DFT results

- tetragonal CeCu2Si2 (space group I4/mmm): revPBE shear modulus (isotropic average) 71.9 GPa, polycrystalline Young's modulus E 176 GPa, effective isotropic Poisson ratio 0.226, elastic tensor component C$_{11}$ 198 GPa, elastic tensor component C$_{12}$ 45.4 GPa, elastic tensor component C$_{13}$ 74.6 GPa
- tetragonal CsAuI3 perovskite (space group I4/mmm): revPBE+D3 E$_f$ -0.66 eV atom⁻¹
- TiN: HSE06 hybrid DFT (remark: without LO-TO splitting) highest phonon wavenumber at q = 0 (without LO–TO splitting) 550 cm^-1
- rhombohedral BiI$_3$ (space group R$\bar{3}$, No. 148): vdW-DF3-opt2 computed band gap 2.27 eV; vs lab value: band gap = 1.73 eV
- rock-salt CoO (space group Fm$\bar{3}$m, No. 225): PBE+U E$_f$ -1.18 eV atom⁻¹; vs lab value: formation enthalpy = -237.9 kJ/mol
- Ca$_{12}$Al$_{14}$O$_{33}$ (space group I$\bar{4}$, No. 82): vdW-DF-cx E$_f$ -3.13 eV atom⁻¹; vs lab value: Ca12Al14O33 (I-43d): formation enthalpy = -4617 kcal/mol (298 K)
- pyrite-type OsS2 (space group Pa-3): r²SCAN-L volume 15.2 Å^3/atom; vs lab value: volume = 14.79 Å³/atom (diffraction)
- double perovskite Cs$_2$NaBiCl$_6$: r2SCAN meta-GGA E$_f$ -1.87 eV atom⁻¹
- Ba$_2$YGaTe$_5$ (space group Cmc2$_1$, No. 36): revTPSS E$_f$ -1.39 eV atom⁻¹
- Li$_2$SiO$_3$ (space group Cmc2$_1$, No. 36): B3LYP computed direct gap E$_g$^dir 7.79 eV
- hcp Tc (space group P6$_3$/mmc, No. 194): r2SCAN meta-GGA volume 14.2 Å^3/atom; vs lab value: volume = 14.30 Å³/atom (diffraction)
- LiFePO$_4$ (space group Pnma, No. 62): revPBE (remark: of the electrons alone, at long wavelengths) n 1.90, refractive index anisotropy (Δn) 0.0969; vs lab value: refractive index = 1.7 (triphylite, at 589 nm, middle principal value), size of the birefringence = 0.007 (triphylite, at 589 nm)
- LaCoGe$_3$ (space group I4mm, No. 107): vdW-DF2 μ$_{spin}$(Co) 0.00 μB
- Mg$_4$Nb$_2$O$_9$ (space group P$\bar{3}$c1, No. 165): r²SCAN0 volume 10.6 Å^3/atom; vs lab value: volume = 10.79 Å³/atom (diffraction)
- MoB-type WB: DFT-LDA shear modulus (isotropic average) 223 GPa, polycrystalline Young's modulus E 558 GPa, effective isotropic Poisson ratio 0.253, elastic tensor component C$_{11}$ 611 GPa, elastic tensor component C$_{12}$ 259 GPa, elastic tensor component C$_{13}$ 253 GPa; vs lab value: WB (β, orthorhombic Bf CrB-type, Cmcm): Young's modulus = 608 GPa
- rock-salt TaC: MS2 E$_f$ -0.57 eV atom⁻¹; vs lab value: formation enthalpy = -142 kJ/mol (298 K)